Simulation summary

* ordered Mg0.25Hg0.125Zn0.625Se (P3m1): HSE06 hybrid DFT lattice constant a 4.110 Å, lattice constant c 27.02 Å, density 5.075 g/cm³, mean distance to the nearest neighbour 2.499 Å, shortest distance from Hg to its first shell of neighbours 2.626 Å, longest distance from Hg to its first shell of neighbours 2.636 Å
* AgCuPS4 (I-4), -3% biaxial strain in the (001) plane: PET-OMAD-S (machine-learned potential) volume 20.5 Å³ per atom
* W2PtPd3 (Pmm2): DFT (PBEsol) phonon-limited resistivity at 300 K 17.4 μΩ cm
* KLaTi2O6 (C2/m): DFT (PBEsol) static dielectric constant 18.0
* HfPdGa (P-6m2): r2SCAN meta-GGA formation energy -0.70 eV per atom
* ordered Si0.5Ge0.5 (P-6m2), +1.2% shear strain between [0001] and [11-20]: GFN1-xTB (tight binding) (remark: without LO-TO splitting) highest zone-center phonon 371 cm⁻¹; vs lab value: Si0.5Ge0.5 (diamond-type random alloy, Fd-3m): highest zone-centre phonon = 490 cm⁻¹ (film, 300 K, Raman scattering)
* AlGaTe3 (Cc), +1% biaxial strain in the (100) plane: LAK calculated band gap 0.95 eV
* CsNaPdO2 (C2/m): HSE06 hybrid DFT lowest optical phonon at the zone centre (negative if imaginary) -56.92 cm⁻¹
* MgBe3Te4 (P-43m): DFT (PBEsol) static dielectric constant 8.9
* orthorhombic VIr, -0.5% uniaxial strain along [100]: r2SCAN meta-GGA lattice constant a 5.715 Å, lattice constant b 6.745 Å, lattice constant c 2.813 Å, density 14.90 g/cm³, mean distance to the nearest neighbour 2.482 Å, shortest distance from Ir to its first shell of neighbours 2.640 Å; vs lab value: VIr (Cmmm): a = 5.791, b = 6.756, c = 2.796 Å (diffraction, on the paper's own axes)
* ordered In0.4Ga0.6N (Imm2): DFT (PBEsol) lowest optical phonon at the zone centre (negative if imaginary) 90.03 cm⁻¹
* YSc4GaN6 (P-3m1): vdW-DF-C09 calculated band gap 0.19 eV
* NiPd2In3 (P-3m1), on the lattice of Pd2PtIn3: r2SCAN meta-GGA (remark: without LO-TO splitting) highest zone-center phonon 143 cm⁻¹
* ordered K0.5Na0.5GeH3 (Pm): PBEsol+D3(BJ) hole mass (harmonic mean over directions) 0.952 m_e
* scheelite-type ScVO4 (I41/a), +0.75% biaxial strain in the (001) plane: HSE06 hybrid DFT calculated smallest direct gap 4.097 eV, energy relative to the unstrained cell 1.249 meV/atom, mean in-plane stress, positive in tension 2.516 GPa; vs lab value: unstrained ScVO4 (I41/amd): optical gap = 3.49 eV (77 K, lowest band of the luminescence excitation spectrum)
* Ag2CdZrO4 (I-4): AK13 mean electronic relative permittivity 3.852, long-wavelength refractive index (mean over directions) 1.963
* LaZnAuAg (R3m): DFT-LDA density of states within about 0.2 eV of the Fermi level 0.667 states/eV per atom, mean Fermi velocity 4.668 10⁵ m/s
* 1T-HfS2 (P-3m1), +1.5% biaxial strain in the (0001) plane: rev-vdW-DF2 volume 22.8 Å³ per atom
* BaCaGa (I4mm): HSE06 hybrid DFT calculated band gap 0.00 eV
* ZrTiAg (P4/mmm): SevenNet-l3i5 (machine-learned potential) (remark: without LO-TO splitting) highest zone-center phonon 240 cm⁻¹
* Cd2InSbO6 (R3): DFT-LDA volume 12.3 Å³ per atom
* Sn4PbGeS2Te4 (Cm): r2SCAN meta-GGA volume 30.3 Å³ per atom
* AlYSn2 (I4/mmm): r2SCAN meta-GGA phonon-limited resistivity at 300 K 19.7 μΩ cm
* TiPdZnAl (F-43m): r²SCAN+SOC formation energy -0.53 eV per atom
* SrGe2 (R-3m): DFT (PBEsol) volume 25.9 Å³ per atom; vs lab value: SrGe2 (P-3m1): volume = 25.11 Å³/atom (diffraction)
* CuInSTe (I212121): MACE-MPA-0+D3(BJ) (machine-learned potential) bulk modulus 57 GPa
* Sn3SSe3Te2 (P3m1): DFT-LDA (remark: doubtful: it includes the strain energy of another functional's geometry) formation energy -0.23 eV per atom
* Ta2O5 (Pmmn), -3% uniaxial strain along [010]: GAM energy relative to the unstrained cell 8.526 meV/atom, uniaxial stress, positive in tension -6.255 GPa
* Nb3Co2Ga3 (P-62m): PET-OMat-S (machine-learned potential) (remark: without LO-TO splitting) highest zone-center phonon 236 cm⁻¹
* Ta2TiSi3C6 (P3m1), +2.4% shear strain between [0001] and [11-20]: r2SCAN meta-GGA density of states within about 0.4 eV of the Fermi level 0.289 states/eV per atom, energy relative to the unstrained cell 1.215 meV/atom, shear stress 1.359 GPa
* MnP-type NiSi (Pnma), -3% uniaxial strain along [001]: HSE06 hybrid DFT calculated band gap 0.00 eV; vs lab value: unstrained NiSi (Pnma): band gap = 0 eV (metallic, no gap)
* Mg3ZrSc2Pd6 (Immm): HISS volume 17.1 Å³ per atom